| compound | symmetry | system | experimental value | theory | remark | result |
|---|---|---|---|---|---|---|
| tetragonal MgFePt<sub>2</sub> | P4/mmm | (001) plane strained biaxially by +1% | - | HSE06 | - | lowest zone-centre optic mode frequency (negative when imaginary) 74.66 cm^-1 |
| rhombohedral SnGeSb<sub>2</sub>Se<sub>5</sub> | R3m | - | - | LDA | - | atomic volume 25 Å³/atom |
| CdAuAgGeTe₄ | #82 | - | - | HISS | - | theoretical energy band gap 0.8 eV |
| tetragonal Cd<sub>4</sub>SnTe<sub>5</sub> | I4/mmm | - | - | MACE-MPA-0 (machine-learned potential) | - | E<sub>form</sub> -0.3 eV atom⁻¹ |
| rhombohedral Y<sub>2</sub>Ga<sub>2</sub>AlN<sub>5</sub> | R3m | - | - | PET-OMat-S (machine-learned potential) | - | E<sub>form</sub> -0.9 eV atom⁻¹ |
| orthorhombic InS | Pnnm | (100) plane strained biaxially by +0.5% | unstrained InS (Pnnm): volume = 23.29 Å³/atom (diffraction) | N12 | - | atomic volume 25 Å³/atom |
| orthorhombic GaAl<sub>2</sub>P<sub>2</sub>Sb | Imm2 | lattice parameters set to GaAl<sub>2</sub>P<sub>2</sub>As values | - | HSE06 | - | theoretical lowest direct band-gap energy E<sub>dir</sub> 1.453 eV |
| zinc-blende ZnS | F-43m | +4.5% shear strain between [110] and [001] | unstrained ZnS (F-43m): highest zone-centre phonon = 277 cm⁻¹ (Raman scattering at room temperature) | r²SCAN | without LO-TO splitting | highest-frequency Γ mode without LO–TO splitting 278 cm^-1 |
| orthorhombic ZrO<sub>2</sub> | Pca2<sub>1</sub> | +2.4% [001]/[010] shear strain | unstrained ZrO2 (monoclinic, P21/c): smallest direct gap = 5.3 eV (electron energy loss spectroscopy) | r²SCAN | - | theoretical lowest direct band-gap energy E<sub>dir</sub> 4.512 eV |
| tetragonal Cd<sub>8</sub>Al | I4/mmm | - | - | HSE06 | - | theoretical energy band gap 0.0 eV |
| Zn2Al | I4/mmm | - | - | PBEsol | - | electronic DOS in a window of about ±0.2 eV centered on the Fermi energy 0.270 states/eV per atom; average Fermi velocity 13.38 10⁵ m/s |
| Ca3Ga3Ge2SbO14 | P321 | - | - | PBEsol | doubtful | hole effective mass m<sub>h</sub>* harmonically averaged over directions 4.419 m0 |